Computed values

## C$_2$ScV [R$\bar{3}$m, rhombohedral], (0001) in-plane biaxial strain of +0.75%
PET-MAD-S 1.6 (machine-learned potential) results
energy relative to the unstrained cell: 1.792 meV/atom
mean in-plane stress, positive in tension: 3.618 GPa

## tungsten(IV) oxide, sheet
GGA-PBE results
mean in-plane Young's modulus of the sheet: 239.4 N/m

## germanium [R$\bar{3}$, rhombohedral], external pressure of 8 GPa
rSCAN results
volume: 19.0 Å³ per atom
measured: Ge (Fd-3m) at ambient pressure: volume 22.63 Å³/atom (298 K, diffraction)

## Mg$_2$PdPt [Fm$\bar{3}$m, cubic], -0.5% uniaxial deformation along [111]
r²SCAN results
lattice constant a: 6.279 Å
density: 9.395 g/cm³
mean distance to the nearest neighbour: 2.707 Å
shortest distance from Pt to its first shell of neighbours: 2.708 Å
longest distance from Pt to its first shell of neighbours: 2.722 Å
mean transverse strain: 0.119 %